First-principles data

Task: estimate the LDA result for a (0001)-cut slab of Mo<sub>3</sub>Sn (about 9 Å thick, with Ga for the outermost Sn).
Answer: E<sub>vac</sub> − E<sub>F</sub> 5.10 eV

Q: What does r2SCAN give for a neutral vacancy on the Li sublattice in NaLiTaNbO<sub>6</sub> (space group R3) (40-atom cell, from the pure elements)?
A: The defect formation energy is 5.94 eV.

Q: What does LDA give for a sheet of alpha-PbO (space group P4/nmm) (2 layers)?
A: The ionisation energy is 4.59 eV.

Task: estimate the PET-OMat-S (machine-learned potential) result for the (001) facet of rock-salt lanthanum monoantimonide (space group Fm-3m) (13.1 Å film).
Answer: surface energy per unit area 0.48 J/m2

Q: What does LDA give for Bi replacing Te (next to 3 V) in WVS₂Te₂ (space group P3m1, trigonal) (1 out of 8)?
A: The DOS within ~0.4 eV of E<sub>F</sub> is 0.449 states/eV per atom, the spin polarization near the Fermi level is -11.51 %, the total spin magnetic moment of the cell is 3.188 Bohr magnetons and the largest single-site spin moment (m<sub>max</sub>) is 0.755 Bohr magnetons.

Task: estimate the PBE+D3 result for a neutral Se-on-S antisite in Al<sub>4</sub>Te<sub>2</sub>SeS (space group P3m1) (32-atom cell, from the pure elements) (remark: doubtful: it includes the strain energy of another functional's geometry).
Answer: defect formation energy 0.27 eV

Measurements on the (110) surface of GaP (F-43m) find an electron affinity of 3.74 eV ((110) face, photoemission ionisation energy less the band gap).
Task: estimate the PBEsol result for the (110) facet of zinc-blende gallium monophosphide (7.8 Å film).
Answer: EA 4.24 eV

Task: estimate the PBE result for the (010) surface of PtAuSn8 (space group C222) (17.6 Å film) (remark: doubtful).
Answer: DOS within ~0.2 eV of E<sub>F</sub> 0.474 states/eV per atom

Task: estimate the r2SCAN result for a Sn-on-As substitution in MgCdSi<sub>2</sub>As<sub>4</sub> (space group I-4) (1 in 20).
Answer: substitutional energy 1.92 eV

Task: estimate the PBE+rVV10L result for MoPt (space group Pmma).
Answer: DOS within ~0.2 eV of E<sub>F</sub> 0.709 states/eV per atom and average Fermi velocity 3.787 10⁵ m/s

Task: estimate the PW91 result for the (11-20) facet of Li<sub>2</sub>HCl (space group R-3m) (5.0 Å film).
Answer: EA 1.75 eV

Task: estimate the HSE06@PBE result for HfSiC<sub>2</sub> (space group R3m).
Answer: calculated largest E<sub>g</sub> near the Fermi energy 2.055 eV and calculated highest occupied to lowest unoccupied eigenvalue gap 2.055 eV

As measured, the (110) surface of Al (Fm-3m) has a work function of 4.28 eV (fcc, (110) face).
Q: What does PBE+D3(BJ) give for the (110) facet of Al (aluminium) (space group Fm-3m) (9.9 Å film)?
A: The E<sub>vac</sub> − E<sub>F</sub> is 3.96 eV.

Task: estimate the PBEsol result for the (11-20) facet of Cd<sub>2</sub>AsCl (space group R3m) (6.6 Å film).
Answer: EA 4.01 eV

Task: estimate the HSE06@PBE result for wolframite-type zinc tungsten oxide.
Answer: calculated minimum direct band gap 4.704 eV

Q: What does LDA give for the (100) surface of TiPtSi2 (space group Pmn21) (4.0 Å film)?
A: The DOS within ~0.2 eV of E<sub>F</sub> is 0.576 states/eV per atom.

Q: What does PBE give for the (100) facet of PdNi<sub>2</sub> (space group Immm) (6.6 Å film)?
A: The surface energy per unit area is 1.87 J/m2.

In the lab, Cu2ZnGeSe4 (I-42m) shows a = 5.622, c = 11.06 Å (stannite, 300 K).
Q: What does PBE give for stannite CZGeSe (space group I-42m)?
A: The lattice constant a is 5.665 Å and the c is 11.30 Å.

Task: estimate the r2SCAN result for the (100) facet of YAl<sub>2</sub>N<sub>3</sub> (space group P2<sub>1</sub>/m) (11.1 Å film).
Answer: average nearest-neighbor distance 1.948 Å, slab thickness d between the centres of the outermost atoms 9.987 Å and shortest interatomic contact 1.808 Å

Q: What does LDA give for a neutral Ga-on-In antisite in InGa2AlP4 (space group P-4m2) (32-atom cell, from the pure elements) (remark: doubtful: it includes the strain energy of another functional's geometry)?
A: The defect formation energy is -0.40 eV.

Task: estimate the PBE0 result for the (010) facet of InScAl<sub>2</sub>O<sub>6</sub> (space group P2<sub>1</sub>/c) (5.1 Å film).
Answer: ionisation energy 7.58 eV

Task: estimate the HSE06+D3(BJ) result for the (111) facet of antifluorite dimagnesium germanide (space group Fm-3m) (11.0 Å film).
Answer: EA 2.57 eV

Task: estimate the PBE result for a neutral Ti-on-Ca antisite in SrCaTi<sub>2</sub>O<sub>6</sub> (space group I-42m) (40-atom cell) (remark: doubtful).
Answer: total spin magnetic moment of the cell 0.346 Bohr magnetons and largest single-site spin moment (m<sub>max</sub>) 0.623 Bohr magnetons

Q: What does r2SCAN give for the (0001) facet of C40 vanadium disilicide (space group P6<sub>4</sub>22) (6.4 Å film) (remark: doubtful: it includes the strain energy of another functional's geometry)?
A: The surface energy per unit area is 2.10 J/m2.

Task: estimate the r2SCAN result for MgZnSi<sub>2</sub>N<sub>4</sub> (space group Pc) (remark: doubtful: it includes the strain energy of another functional's geometry).
Answer: alloy formation enthalpy from the Pna21 parent compounds MgSiN<sub>2</sub> and ZnSiN<sub>2</sub> -2.711 meV/atom

Task: estimate the r2SCAN+rVV10 result for Mg3Sb2P4 (space group P-43m).
Answer: DOS within ~0.4 eV of E<sub>F</sub> 0.226 states/eV per atom

In the lab, undoped GaPO4 (P3121) shows a band gap of 7.1 eV.
Q: What does PBE give for a vanadium-on-P substitution in GaPO<sub>4</sub> (gallium(III) phosphate) (space group I-4) (1 in 5)?
A: The calculated largest E<sub>g</sub> near the Fermi energy is 3.664 eV and the calculated highest occupied to lowest unoccupied eigenvalue gap is 3.664 eV.

Q: What does PBE give for an O-on-N substitution in Hf<sub>2</sub>CN (space group P4/mmm) (1 in 8)?
A: The DOS within ~0.4 eV of E<sub>F</sub> is 0.230 states/eV per atom.

Task: estimate the PBEsol result for the (11-20) facet of SnGeTe<sub>2</sub> (space group R3m) (10.7 Å film).
Answer: average nearest-neighbor distance 2.811 Å, slab thickness d between the centres of the outermost atoms 8.762 Å and shortest interatomic contact 2.642 Å

Q: What does HSE06@PBE give for a neutral Se-on-S antisite in Zn<sub>5</sub>S<sub>4</sub>Se (space group I-4) (30-atom cell)?
A: The calculated largest E<sub>g</sub> near the Fermi energy is 2.871 eV and the calculated highest occupied to lowest unoccupied eigenvalue gap is 2.871 eV.

Task: estimate the PBEsol result for In4Ga2PAs5 (space group Cm).
Answer: atomic volume 25.8 A^3/atom

Q: What does LDA give for the (100) facet of In<sub>2</sub>AlAs<sub>3</sub> (space group Imm2) (8.4 Å film)?
A: The ionisation energy is 5.15 eV.